Hg2ZnSeTe2 (Imm2), at 3 GPa | r2SCAN | volume per atom 29.3 Å^3/atom
C4GeSn5 (Imm2) | HSE06 | DOS within ~0.4 eV of EF 0.063 states/eV per atom
MgZn4Se3Te2 (Cm) | r2SCAN-L | conduction-band effective mass 0.14 m_e
strontium iron tungstate (Fm-3m) | PBEsol | total magnetic moment per atom 0.40 μB/atom
CaCu2S4Si (I-42m) | r2SCAN | computed VBM–CBM gap 2.11 eV
BCaKN2 (I-4m2) | PBEsol (remark: doubtful: the cell is unstable against strain in DFT) | C11 52.32 GPa | C12 70.15 GPa | C13 35.85 GPa | C33 53.91 GPa | C44 -2.42 GPa
L12 zirconium trialuminide (Pm-3m), under 12 GPa | HSE06 | volume per atom 15.6 Å^3/atom; vs experiment: ZrAl3 (I4/mmm) at ambient pressure: volume = 17.26 Å³/atom (diffraction)
perovskite potassium magnesium fluoride (Pm-3m), applied [001]–[110] shear of +2.25% | PBEsol | strain energy 0.904 meV atom⁻¹ | τ 1.042 GPa
BrC2KN2 (C2/m) | r2SCAN | highest Γ-point phonon frequency of the simulation cell 2187 cm⁻¹
Pt-Mg compound Pt3Mg (Cmmm) | PET-OMat-S (machine-learned potential) (remark: without LO-TO splitting) | maximum zone-center phonon frequency (no LO-TO splitting) 260 cm⁻¹
Nb-Mo-Ru compound Nb3MoRu2 (Cmmm), under biaxial strain of -1.5% in the (001) plane | r2SCAN | cell parameter a 4.417 Å | b 13.28 Å | lattice parameter c 3.230 Å | crystal density 10.11 g/cc | average nearest-neighbor distance 2.725 Å | minimum first-shell distance around Nb 2.715 Å
gold niobium telluride Au3NbTe4 (P-43m), under biaxial strain of -1% in the (110) plane | r2SCAN0 | computed direct gap Eg,dir 2.519 eV
Sc-Cu-Al compound Sc2CuAl (P4/mmm) | HSE06 | bulk modulus 84 GPa
molybdenum arsenide Mo3As (Pm-3n) | PBEsol | lowest zone-centre optic mode frequency (negative when imaginary) 97.11 cm⁻¹ | electron-phonon mass enhancement parameter λ 0.741 | electron mean free path at room temperature 3.832 nm
BaBiO6SrTa (R3) | r2SCAN+D3(BJ)-ATM | static dielectric constant 67.9
CoCu2Se2SiTe2 (C2) | mBEEF (remark: not the ground state; doubtful: it includes the strain energy of another functional's geometry) | enthalpy of formation -0.20 eV atom⁻¹